r2SCAN predicts that monoclinic Cu2GeS3 (biaxial ε_∥ = +0.75%, (001) plane) has a lowest optical phonon at the zone centre (negative if imaginary) of 66.79 cm⁻¹. PBEsol predicts that PbSn5Se6 in C2/m, #12 ([001], [010] shear strain component = +2.4%) has a lowest optical phonon at the zone centre (negative if imaginary) of 18.20 cm⁻¹. PET-OMat-S (machine-learned potential) predicts that MgCdHg3Te5 in R3m has a lowest optical phonon at the zone centre (negative if imaginary) of 17.02 cm⁻¹, a mean lattice thermal conductivity at 300 K of 1.330 W/(m K), a lattice thermal conductivity across the c axis at 300 K of 1.494 W/(m K), a lattice thermal conductivity along the c axis at 300 K of 1.003 W/(m K) and a mean lattice thermal conductivity at 300 K with a single isotope of each element of 1.338 W/(m K). PBEsol predicts that ZnSnP2 in P-4m2, #115 (under 4 GPa) has a lowest optical phonon at the zone centre (negative if imaginary) of 68.80 cm⁻¹, a mean lattice thermal conductivity at 300 K of 50.80 W/(m K), a lattice thermal conductivity across the c axis at 300 K of 52.85 W/(m K), a lattice thermal conductivity along the c axis at 300 K of 46.72 W/(m K) and a mean lattice thermal conductivity at 300 K with a single isotope of each element of 60.97 W/(m K). In experiments on ZnSnP2 (I-42d) at ambient pressure, the thermal conductivity is 4.2 W/(m K) (polycrystal, 300 K, flash thermal diffusivity). r2SCAN predicts that KTaO3 in Pm-3m (+2.4% uniaxial strain along [001], other dimensions held) has a lowest optical phonon at the zone centre (negative if imaginary) of -214.5 cm⁻¹, a mean electronic relative permittivity of 4.955, a long-wavelength refractive index (mean over directions) of 2.226 and a birefringence (extraordinary less ordinary index) of 0.016. In the lab, unstrained KTaO3 (Pm-3m) shows an electronic permittivity of 4.3 (single crystal, infrared reflectivity). In the lab, unstrained KTaO3 (cubic, Pm-3m) shows a refractive index of 2.24 (single crystal, at 623 nm). PET-OMAD-S (machine-learned potential) predicts that VNbC in R3m has a lowest optical phonon at the zone centre (negative if imaginary) of 224.5 cm⁻¹. r2SCAN predicts that Y3PtNi2 in P4/mmm has a lowest optical phonon at the zone centre (negative if imaginary) of 56.77 cm⁻¹. r2SCAN predicts that ordered GaP0.25As0.25Sb0.5 in R3m, #160 (under 4.5 GPa) has a lowest optical phonon at the zone centre (negative if imaginary) of 39.68 cm⁻¹. PBEsol gives fergusonite LaNbO4 in C2/c (+1.6% uniaxial strain along [001], other dimensions held) a lowest optical phonon at the zone centre (negative if imaginary) of 107.4 cm⁻¹, a mean electronic relative permittivity of 4.879 and a long-wavelength refractive index (mean over directions) of 2.209. In experiments on unstrained LaNbO4 (fergusonite, C2/c), the refractive index is 2.094 (single crystal, middle principal value). r2SCAN gives RuGa2 in Fddd, #70 (biaxial ε_∥ = +2%, (100) plane) a lowest optical phonon at the zone centre (negative if imaginary) of 84.23 cm⁻¹. HSE03 gives MgLaIrGe2 in I-4m2, #119 a lowest optical phonon at the zone centre (negative if imaginary) of 89.94 cm⁻¹. r2SCAN predicts that ordered LiGa0.5Al0.5SeS in C2, #5 has a lowest optical phonon at the zone centre (negative if imaginary) of 98.50 cm⁻¹.